Computed values

formula	space group	case	functional	remark	result	expt.
Rh-Cd compound Rh$_{2}$Cd$_{5}$	Pbam	-	rev-vdW-DF2	-	average DOS within approximately ±0.4 eV of the Fermi level 0.408 states/eV per atom	-
RbTiSe2	C2/c	(001) surface, 5.5 Å film	HSE03	doubtful: it includes the strain energy of another functional's geometry	surface energy γ 0.55 J m-2	-
MgCd$_{5}$S$_{6}$ (magnesium cadmium sulfide)	R3	Sb substituting for S (SbS) (site 4 of 4), x_Sb = 16.7%	DD-PBE0	-	computed largest energy gap near the Fermi level 0.877 eV; computed electronic gap between occupied and empty levels 0.000 eV; cell spin magnetic moment 0.998 μB; largest local spin magnetic moment μ$_{spin}$ 0.410 μB	-
Ca-Ni-Ga compound CaNi$_{2}$Ga	P6$_{3}$/mmc	neutral antisite Ni on the Ga sublattice (NiGa), vs. pure elements, 32 atoms/cell	optB86b-vdW	doubtful: it includes the strain energy of another functional's geometry	E$_{f}$ 1.17 eV	-
V$_{4}$SbSe$_{8}$	F$\bar{4}$3m	(001) facet, 10.2 Å thick	optPBE-vdW	-	work function Φ 5.06 eV	-
Sc-Pd-Au-Zn compound ScPdAuZn	F$\bar{4}$3m	(110) facet, 6.8 Å thick	HISS+SOC	-	work function Φ 4.10 eV	-
ZnCdSn$_{2}$Sb$_{4}$ (zinc cadmium tin antimonide)	I$\bar{4}$	-	MACE-MPA-0 (machine-learned potential)	-	K$_{0}$ 42 GPa	-
ScHfCuGa	F-43m	(110) surface, 6.9 Å film	r2SCAN	doubtful	average DOS within approximately ±0.2 eV of the Fermi level 0.550 states/eV per atom; largest local spin magnetic moment μ$_{spin}$ 0.325 μB	-
Na2UO4	Pbam	Ca substituting for Na, 1 in 8	PBEsol	-	unit cell dimension a 5.698 Å; b 9.752 Å; unit-cell edge length c 3.491 Å; average distance from the impurity site to the 7 nearest atoms 2.418 Å; ΔV/V (per-atom volumes) 0.087 %	-
Y-Pd-Sn compound YPd$_{2}$Sn	P6$_{3}$/mmc	-	PBEsol	-	elastic stiffness c33 170.2 GPa; elastic stiffness c44 39.10 GPa; ν$_{H}$ 0.327; longitudinal sound velocity v$_{l}$ (polycrystalline) 4.534 km/s; S-wave velocity of the polycrystalline material 2.298 km/s; θ$_{D}$ from the mean sound velocity 284.3 K	YPd2Sn (cubic L21 Heusler, Fm-3m): Debye temperature = 210 K (ceramic, calorimetric, relaxation calorimetry)
Au2Sn3	R-3c	Pt substituting for Au, 1 in 12	PBEsol	-	average DOS within approximately ±0.4 eV of the Fermi level 0.443 states/eV per atom	-
Te$_{2}$As$_{2}$Se	-	sheet	HSE06	-	CBM depth below vacuum 3.97 eV	-
Zr-Ir-Ga compound Zr$_{3}$IrGa$_{5}$	P$\bar{6}$2m	(10$\bar{1}$0) facet, 17.2 Å thick	BEEF-vdW	-	work function Φ 3.76 eV	-
La3Pt2NiIn3	P-62m	(10-10) surface, 19.7 Å film	LDA	doubtful: it includes the strain energy of another functional's geometry	surface energy γ 1.31 J m-2	-
Sc-Rh-Ga compound Sc$_{4}$Rh$_{2}$Ga	R$\bar{3}$m	Zn substituting for Ga (ZnGa), 1/4 substitution	PBEsol	-	average DOS within approximately ±0.4 eV of the Fermi level 0.683 states/eV per atom	-
NaMgCuF$_{6}$ (sodium magnesium copper fluoride)	P312	(11$\bar{2}$0) facet, 7.7 Å thick	r2SCAN	doubtful: the run may have ended in a false, metastable or unconverged electronic or spin state	CBM depth below vacuum 7.58 eV	-
ZrTiSn2Se8	P3m1	-	SCAN0	-	computed largest energy gap near the Fermi level 1.683 eV; computed electronic gap between occupied and empty levels 1.683 eV	-
Hg$_{4}$CdSeTe$_{4}$	Imm2	(010) facet, 4.6 Å thick	PBEsol	-	CBM depth below vacuum 4.08 eV	-
Sn$_{3}$Ge$_{13}$ (tin germanide)	Cm	Sb substituting for Sn (SbSn) (site 1 of 3), 1/6 substitution	r²SCAN+SOC	doubtful: it includes the strain energy of another functional's geometry	substitution energy E$_{sub}$ 0.25 eV	-
ZrNiSi$_{2}$ (zirconium nickel silicide)	Cmcm	(100) facet, 9.2 Å thick	r2SCAN	-	work function Φ 4.34 eV	-
ZrHfS$_{3}$Se	C2/m	-	HSEsol	-	computed energy band gap 1.40 eV	-
Zr-Co-Sn compound Zr$_{2}$Co$_{2}$Sn	P4/mbm	(100) facet, 14.2 Å thick	HSEsol	-	average DOS within approximately ±0.2 eV of the Fermi level 0.478 states/eV per atom	-
Ta-Nb-Rh-Co compound Ta$_{2}$NbRh$_{2}$Co$_{7}$	P4mm	neutral vacant Nb site (VNb), vs. pure elements, 48 atoms/cell	MACE-MPA-0 (machine-learned potential)	-	E$_{f}$ 3.42 eV	-
Ti-Pt-In-Bi compound Ti$_{2}$Pt$_{2}$InBi	I$\bar{4}$2d	-	MACE-MPA-0+D3(BJ) (machine-learned potential)	without LO-TO splitting	ω$_{max}$(Γ) 224 cm-1	-
MgAg2Zn	Fm-3m	(110) surface, 6.8 Å film	BLYP	-	work function Φ 3.87 eV	-
W$_{3}$CoB$_{3}$ (tungsten cobalt boride)	Cmcm	neutral vacant Co site (VCo), 42-site supercell	r2SCAN	-	average DOS within approximately ±0.4 eV of the Fermi level 0.363 states/eV per atom	-
MnBiO$_{4}$ (manganese bismuth oxide)	Cmmm	(010) facet, 6.7 Å thick	r2SCAN	-	mean nearest-neighbor separation 1.947 Å; extent of the slab's atomic coordinates along the surface normal 5.685 Å; minimum interatomic distance 1.875 Å	-
corundum-type Ti$_{2}$O$_{3}$	R$\bar{3}$c	Pd substituting for Ti (PdTi), 1/16 substitution	GFN1-xTB (tight binding)	-	average DOS within approximately ±0.4 eV of the Fermi level 1.421 states/eV per atom	-
CaCu2As2	Cmme	-	HSE06	-	average DOS within approximately ±0.4 eV of the Fermi level 0.213 states/eV per atom	-
V4SiSb2	I4/mcm	-	r²SCAN+D3(BJ)	-	average DOS within approximately ±0.4 eV of the Fermi level 0.782 states/eV per atom	-
MgCdZn$_{2}$Se$_{4}$ (magnesium cadmium zinc selenide)	I$\bar{4}$2m	Cu substituting for Mg (CuMg), 1/5 substitution	r2SCAN	-	substitution energy E$_{sub}$ 3.07 eV	-
In3NSb2	I-4m2	(100) surface, 4.2 Å film	PBEsol	-	average DOS within approximately ±0.2 eV of the Fermi level 0.126 states/eV per atom	-